DFT results

orthorhombic Si₄Ti₂VW in Pmm2, orthorhombic, (001)-plane biaxial strain: -1.5% by PBEsol -> average DOS within approximately ±0.2 eV of the Fermi level 0.569 states/eV per atom
hexagonal trinickel aluminide in P6̄m2, hexagonal by PBE -> average DOS within approximately ±0.2 eV of the Fermi level 1.245 states/eV per atom, Fermi velocity averaged over the Fermi surface 2.263 10⁵ m/s, degree of spin polarisation around EF -35.60 %, largest atomic spin magnetic moment 0.378 μB; vs lab value: Ni3Al (cubic Cu3Au type (L1_2), Pm-3m): ordered moment 0.075 μB (for Ni, magnetisation)
MnS in Fm-3m by PBE (remark: not the ground state) -> average DOS within approximately ±0.2 eV of the Fermi level 0.389 states/eV per atom, Fermi velocity averaged over the Fermi surface 4.720 10⁵ m/s, degree of spin polarisation around EF 23.96 %, Hill shear modulus 36.99 GPa, Hill-averaged Young's modulus 90.84 GPa, c11 99.76 GPa; vs lab value: C11 143 GPa (NaCl structure)
CuZnGe2O6 in R3, on the lattice of CuZnSn2O6 by PBE (remark: doubtful) -> average DOS within approximately ±0.2 eV of the Fermi level 0.443 states/eV per atom, largest atomic spin magnetic moment 0.619 μB
4H-gold by PBEsol -> average DOS within approximately ±0.2 eV of the Fermi level 0.295 states/eV per atom, Fermi velocity averaged over the Fermi surface 12.90 10⁵ m/s, Hill shear modulus 26.74 GPa, Hill-averaged Young's modulus 76.31 GPa, c11 222.9 GPa, c12 167.3 GPa; vs lab value: Au (Fm-3m): shear modulus 28.5 GPa (polycrystal, hard-drawn), Young's modulus 78 GPa (isotropic)
Ti2CdSi in Pmmm, +3.6% shear strain between [010] and [100] by r2SCAN -> average DOS within approximately ±0.2 eV of the Fermi level 0.794 states/eV per atom, Fermi velocity averaged over the Fermi surface 2.566 10⁵ m/s, strain-induced change in total energy 5.637 meV per atom, τ_shear 3.100 GPa
GaBiO2Te in I4mm, on the lattice of ScBiO2Te by LDA -> average DOS within approximately ±0.2 eV of the Fermi level 0.274 states/eV per atom
half-Heusler BiCuMg by PW91 -> average DOS within approximately ±0.2 eV of the Fermi level 0.186 states/eV per atom, Fermi velocity averaged over the Fermi surface 8.039 10⁵ m/s
rhombohedral CoIn₂Li₄Zn in R3m, rhombohedral, (101̄0)-plane biaxial strain: +1.6% by PW91 -> average DOS within approximately ±0.2 eV of the Fermi level 0.467 states/eV per atom
AuCu3-type LaPb₃, (001)-plane biaxial strain: -1% by r2SCAN+SOC -> average DOS within approximately ±0.2 eV of the Fermi level 0.665 states/eV per atom, direction-averaged in-plane stress σip (positive for tension) -0.576 GPa
trigonal Bi₂PbSn in P3m1, trigonal, (0001) in-plane biaxial strain of +1.5%, no out-of-plane cell relaxation by MS2 -> average DOS within approximately ±0.2 eV of the Fermi level 0.293 states/eV per atom
monoclinic Ni₃Sb₂Sn₂ in Cm, monoclinic, (001)-plane biaxial strain: -1.5% by PBEsol -> average DOS within approximately ±0.2 eV of the Fermi level 0.399 states/eV per atom, strain-induced change in total energy 4.791 meV per atom, direction-averaged in-plane stress σip (positive for tension) -2.821 GPa
trigonal GePb₃Sn₂ in P3m1, trigonal, at 2 GPa by r2SCAN -> average DOS within approximately ±0.2 eV of the Fermi level 0.161 states/eV per atom
A7 antimony, [112̄0] axis strained uniaxially by +0.5% by PBEsol (remark: doubtful) -> average DOS within approximately ±0.2 eV of the Fermi level 0.085 states/eV per atom
1T-TaSe2 in P-3m1 by LDA -> average DOS within approximately ±0.2 eV of the Fermi level 0.492 states/eV per atom, Fermi velocity averaged over the Fermi surface 5.665 10⁵ m/s
hexagonal CCrInSc in P6̄m2, hexagonal by PBE -> average DOS within approximately ±0.2 eV of the Fermi level 0.770 states/eV per atom, degree of spin polarisation around EF 37.20 %, largest atomic spin magnetic moment 1.500 μB
hexagonal zirconium mononitride in P6₃/mmc, hexagonal, +1.5% [112̄0] uniaxial strain, lateral dimensions fixed by PBEsol -> average DOS within approximately ±0.2 eV of the Fermi level 0.257 states/eV per atom
tetragonal AgAl₂CuSc₄ in P4/mmm, tetragonal by LDA -> average DOS within approximately ±0.2 eV of the Fermi level 0.864 states/eV per atom
hexagonal gallium(III) phosphide in P6̄m2, hexagonal by AM05 -> average DOS within approximately ±0.2 eV of the Fermi level 0.401 states/eV per atom
orthorhombic iridium monosilicide in Pmmn, orthorhombic, at 8 GPa by PW91 -> average DOS within approximately ±0.2 eV of the Fermi level 0.445 states/eV per atom, Fermi velocity averaged over the Fermi surface 5.169 10⁵ m/s
HfZrCN in P21/m, +1.12% shear strain between [100] and [010] by PBE -> average DOS within approximately ±0.2 eV of the Fermi level 0.252 states/eV per atom
Co3Ni3PdZn in P4mm, -0.5% biaxial strain in the (110) plane by PBEsol -> average DOS within approximately ±0.2 eV of the Fermi level 1.199 states/eV per atom, degree of spin polarisation around EF -73.01 %, largest atomic spin magnetic moment 1.738 μB, strain-induced change in total energy 0.573 meV per atom, direction-averaged in-plane stress σip (positive for tension) -1.245 GPa
TaWCSi in R3m, +1% biaxial strain in the (0001) plane by r2SCAN -> average DOS within approximately ±0.2 eV of the Fermi level 0.697 states/eV per atom, Fermi velocity averaged over the Fermi surface 4.288 10⁵ m/s
orthorhombic tungsten tetraboride in Immm, orthorhombic by WC -> average DOS within approximately ±0.2 eV of the Fermi level 0.082 states/eV per atom